First-principles data

At the hybrid DFT (HSE06) level, α-lead monoxide (+4.5% shear strain between [100] and [001]) shows a CBM effective mass of 0.33 m0.
At the DFT (PBEsol) level, dimanganese trioxide [R-3c] shows a density of states N(E) averaged over approximately EF ± 0.2 eV of 0.613 states/eV per atom and a maximum site-projected spin moment of 2.385 μ_B. Experimentally, Mn2O3 (Pbca) has an ordered moment of 4.2 μB (for Mn, 2 K, neutron powder diffraction).
According to hybrid DFT (HSE06), RbMnBi [P4/nmm] has a calculated E_gap of 1.11 eV.
At the DFT (r2SCAN) level, C6CrSi4W [P3m1] shows a density of 5.302 g/cm^3, an avg. NN distance rNN of 1.902 Å, an a-axis length of 3.097 Å, a cell length c of 15.84 Å and an average distance from the Cr site to its 4 nearest neighbors of 1.954 Å.
At the DFT (PBEsol) level, Co3Fe8MnNi4 [P4mm] (remark: doubtful) shows a density of states N(E) averaged over approximately EF ± 0.4 eV of 1.222 states/eV per atom, a spin polarization P close to the Fermi level of -7.76 % and a maximum site-projected spin moment of 2.547 μ_B.
According to DFT (PBEsol), F6InRh [R-3] has a calculated E_gap of 1.47 eV.
At the hybrid DFT (HSE06) level, Na4Au2I5Cl [C2/m] shows a density of 5.114 g/cm^3, an avg. NN distance rNN of 2.872 Å, an a-axis length of 7.972 Å, a b lattice parameter of 12.97 Å, a cell length c of 7.940 Å and a conventional unit cell angle β of 113.9 deg.
According to DFT (r2SCAN), PtRe2Se2Te4 [P-6m2] has a net magnetization of 0.20 μB/atom.
According to MACE-MPA-0 (machine-learned potential), Al2BaCa2Cu2 [R-3m] (remark: doubtful: it relaxed to a cell whose proportions differ from the given one's by over 8%) has an average volume per atom of 26.8 Å³ per atom.
At the SevenNet-l3i5 (machine-learned potential) level, SnGeC4 [P-3m1] (remark: without LO-TO splitting) shows an ω_max(Γ) of 948 cm-1.
According to DFT (PBEsol), CaMg2S3 [C2/m] (remark: doubtful) has a CBM effective mass of 0.44 m0.
At the M05 level, F8Mg2NiSr [P2/m] (spins parallel) shows a calculated E_gap of 6.52 eV.